Computed values

When the (100) surface of AgS2 [C2/m] is calculated with r2SCAN meta-GGA, the r²SCAN adsorption energy of O is 1.47 eV, the E_ads of OH (r2SCAN) is 0.94 eV and the difference in adsorption energy (O minus OH) at the r2SCAN level is 0.53 eV.

When Li₃Mn₃O₈ [Pmna, #53] is calculated with r2SCAN meta-GGA, the crystallographic density D_x is 3.95 g/cm3, the formation energy ΔE_cp relative to the most competing phases is 56 meV per atom, the energy of cohesion is 4.71 eV per atom and the N(E_F) is 0.29 per eV per atom.

When Ca4PrTb3Al4Te16 [P1] is calculated with r2SCAN+rVV10, the average volume per atom is 35 Å³ per atom.

We ran r2SCAN meta-GGA on ZrS [P4/nmm, #129] and found that its average volume per atom is 18 Å³ per atom. In the lab, it shows a volume of 19.88 Å³/atom (diffraction).

We ran r2SCAN meta-GGA on NiTi₇O₁₆ [P-1, #2] and found that its E_f is -3.0 eV per atom.

When Hf₃V₂Si₃ [P6₃/mcm, #193] is calculated with r2SCAN meta-GGA, the maximum local magnetic moment is 1.06 μ_B, the magnetization is 0.00 T, the absolute spin polarisation at the Fermi level is 0.00 % and the lowest energy among non-FM spin configurations, referenced to FM is -41 meV per magnetic atom.

We ran r2SCAN+U on CaBi2O4 [R-3m] and found that its E_f is -1.9 eV per atom.

We ran r2SCAN+U on BaFeO2 [P4/mmm] and found that its maximum local magnetic moment is 3.40 μ_B, its magnetization is 0.00 T and its lowest energy among non-FM spin configurations, referenced to FM is -104 meV per magnetic atom.